First-principles data

We ran r2SCAN+U on RaCr₂O₆ (space group No. 63) (remark: the magnetic order is undecided) and found that its net spin moment is 0.2 μB/atom.
When Pr3Cu4Si4 (space group Immm) is calculated with time-dependent r2SCAN, the energy of the dominant peak in the electron energy-loss spectrum from time-dependent DFT is 15.5 eV.
We ran r2SCAN meta-GGA on FePt4 (space group I4/m) and found that its net spin moment is 1.0 μB/atom.
We ran derived from Berry phases for the Born charges (r2SCAN+U) on perovskite MnVO₃ (space group No. 62) and found that its max. principal BEC of V is 7.79 e.
We ran r2SCAN meta-GGA on the (001) face of Nd₅GeSe₄ (space group No. 87) and found that its E_surf is 0.6 J m⁻².
When Pt₂Si₃ (space group No. 194) is calculated with r2SCAN, from the Fermi surface, the average plasma frequency ωp is 6.00 eV.
When Au₃PTe₄ (space group No. 31) is calculated with r2SCAN+rVV10, the net spin moment is 0.0 μB/atom.
When SiSeS (space group P21/c) is calculated with DD-r2SCANH with spin-orbit coupling, the DD-r²SCANH direct–fundamental gap difference Eg,dir − Eg is 0.02 eV.
When MnVO4 (space group Cmcm) (temperature: 300) is calculated with r2SCAN meta-GGA, the 4ph scattering rate Γ_4ph normalised by the total rate for heat-carrying modes at room temperature (BTE with r2SCAN force constants) is 4.4 % and the phonon mean free path at 50% cumulative lattice thermal conductivity at room temperature (BTE, r2SCAN) is 17.4 nm.
We ran HSE06 hybrid DFT on Mn₄Ta₂O₉ (space group No. 165) (remark: without scattering by spins) and found that its κph(300 K) along a from HSE06 Boltzmann transport calculations is 3.52 W m⁻¹ K⁻¹, its lattice thermal conductivity along the b axis at room temperature from the Boltzmann transport equation with HSE06 is 3.52 W m⁻¹ K⁻¹, its component of the lattice thermal conductivity tensor along c at room temperature (DFT-HSE06, BTE) is 4.13 W m⁻¹ K⁻¹, its mean lattice contribution to the thermal conductivity at room temperature with all elements monoisotopic (Boltzmann equation, HSE06) is 3.73 W m⁻¹ K⁻¹ and its largest eigenvalue of the κl tensor at room temperature (HSE06 + BTE) is 4.13 W m⁻¹ K⁻¹.
When X2-Y₂SiO₅ (space group No. 15) is calculated with HSE06 hybrid DFT, the heat of formation is -3.5 eV/atom. As measured, Y2SiO5 (C2/c) has a formation enthalpy of -2868 kJ/mol (high-temperature drop solution calorimetry).
We ran HSE06 hybrid DFT on Gd₂SiO₅ (space group No. 14) and found that its mean free path above which phonons carry half of the heat at room temperature (Boltzmann transport, HSE06) is 17.8 nm and its Γ_4ph/Γ_total of heat-carrying modes (300 K, BTE, HSE06) is 9.0 %.
When the (010) surface of Cu3SbS3 (space group P212121) is calculated with r2SCAN+rVV10 (remark: perhaps lowered by a distortion), the E_surf is 0.5 J m⁻².
When γ-In2Se3 (space group P61) is calculated with r2SCAN meta-GGA, the rigidity modulus is 13 GPa and the Young's modulus is 33 GPa.
When Zr₃Se₄ (space group No. 65) is calculated with G0W0@r2SCAN, the hot-electron lifetime at 2 eV (G0W0) is 2.6 fs, the electron λ_inel (2 eV, G₀W₀) is 0.8 nm, the electron λ_inel (5 eV, G₀W₀) is 0.8 nm, the τh at 2 eV (G₀W₀) is 4.2 fs and the inelastic scattering length of holes at 2 eV in the G0W0 approximation is 2.34 nm.
When Sr₂Au₅Zn₅ (space group No. 65) is calculated with r2SCAN meta-GGA, the atomic volume is 20 Å³/atom.
When the (011̄1) face of alpha-Ta₂C is calculated with r2SCAN meta-GGA, the work function is 4.5 eV.
We ran r2SCAN meta-GGA on Ba3In2O6 (space group I4/mmm) and found that its incompressibility is 100 GPa.
We ran r2SCAN+rVV10 on HgGaSbTe (space group No. 31) and found that its incompressibility is 45 GPa.
When CoP₂O₆ (space group No. 15) is calculated with r2SCAN+U, the atomic volume is 12 Å³/atom. Experimentally, CoP2O6 (C2/c) has a volume of 11.84 Å³/atom (diffraction).
When Sc4S3 (space group R-3m) is calculated with phonons alone in r2SCAN, at 300 K, the electronic mean free path ℓ at room temperature from r²SCAN, with any spin–orbit coupling correction included is 4.5 nm and the ρph(300 K) from r2SCAN with any SOC correction is 95.43 μΩ-cm.
We ran an independent-particle absorption spectrum (r2SCAN+rVV10, shifted to HSE06's gap) on ZnIn2SnP4 (space group I-42m) and found that its maximum theoretical power conversion efficiency (PCE) of a solar absorber layer 30 nm thick is 9.3 %, its calculated offset of the absorption edge above Eg is 0.06 eV, its birefringence at 589 nm is 0.016 and its real refractive index (589 nm) is 3.53.
We ran r2SCAN+U on Ni2InSbO6 (space group R3) (gap: HSE06, wavelength: 589, thickness: 500) and found that its calculated Kane energy EP of the lowest direct interband transition is 0.28 eV.
When Mn₃CrSe₆ (space group No. 148) is calculated with r2SCAN meta-GGA, the atomic volume is 21 Å³/atom.